1. ordered Ge₀.₅Si₀.₅C (P4̄m2, no. 115), biaxially strained by +2% in the (100) plane, cell otherwise fixed: PBE strain energy Es 13.70 meV per atom, ⟨σ∥⟩ (tension positive) 9.297 GPa
2. rock-salt ScN (Fm-3m), +2.25% biaxial strain in the (001) plane: SevenNet-l3i5 (machine-learned potential) (remark: without LO-TO splitting) top zone-centre optical mode 333 cm-1 [experiment: ScN (Fm-3m): highest zone-centre phonon 340.7 cm⁻¹ (film, spectroscopic ellipsometry)]
3. metallic silver (Im3̄m, no. 229): PBE+D3(BJ) atomic volume 17.0 Å³/atom [experiment: Ag (Fm-3m): volume 17.05 Å³/atom (293 K, diffraction)]
4. ordered Cs₀.₇₅Na₀.₂₅F (Pm3̄m, no. 221): PBE formation energy per atom -2.53 eV/atom
5. AuCuGe2 (P-3m1): PBEsol lowest zone-center optical phonon frequency (negative if imaginary) 73.32 cm-1, phonon-limited basal-plane resistivity at 300 K 14.35 μΩ cm, e-ph resistivity at 300 K (I ∥ c) 20.59 μΩ cm, electron-phonon coupling parameter 0.763, electron mean free path (EMFP) at 300 K 6.201 nm
6. PdTe2 (P-3m1), +1.2% biaxial strain in the (0001) plane: PET-MAD-S 1.6 (machine-learned potential) (remark: without LO-TO splitting) top zone-centre optical mode 173 cm-1
7. B2 HfRu: PBEsol a-axis lattice constant 3.203 Å, calculated density 14.13 g/cm³, mean nearest-neighbour distance 2.774 Å [experiment: a = 3.233 Å (diffraction)]
8. MgZn2O3 (I-4m2): PET-OMat-S (machine-learned potential) atomic volume 12.3 Å³/atom